Calculated properties

Q: What does PBEsol give for a (11-20) slab of rhombohedral ordered Cd0.4Hg0.2Zn0.4S (R3m) (6.0 Å thick)?
A: The ionization energy is 6.02 eV.

Q: What does HSE06 give for a sheet of WSSe (P-3m1) (1 layer)?
A: The calculated band gap is 2.41 eV.
As measured, WSSe (P3m1) has an optical gap of 1.9 eV (film, 1 layer, 0 K, photoluminescence).

Q: What does HSE06@PBE give for neutral Mg on the Zn site (MgZn) (site 2 of 2) in trigonal ordered Mg0.125Cd0.375Zn0.5O (P3m1) (32-atom simulation cell)?
A: The calculated widest gap near the Fermi level is 2.064 eV and the calculated gap between filled and empty levels is 2.064 eV.

Q: What does LDA give for a (100) slab of orthorhombic Ge1 Ni1 Pt1 Si1 (Pmn21) (5.3 Å thick)?
A: The density of states within about 0.2 eV of the Fermi level is 0.552 states/eV per atom.

Task: estimate the LDA result for the (11-20) surface of MgZn3S3Se (R3m) (3.9 Å film).
Answer: calculated band gap 2.92 eV

Task: estimate the PBEsol result for monoclinic ordered ZnSe0.5S0.5 (P2).
Answer: highest zone-centre vibration of the computed cell 324.6 cm⁻¹

Task: estimate the PBEsol result for a (0001) slab of hexagonal Mn3 Pt1 (P63/mmc) (5.9 Å thick) (remark: doubtful).
Answer: work function 5.33 eV

Q: What does HSE06@PBE give for the (100) surface of tetragonal ZrOS (P4/nmm) (3.6 Å film)?
A: The electron affinity is 3.72 eV.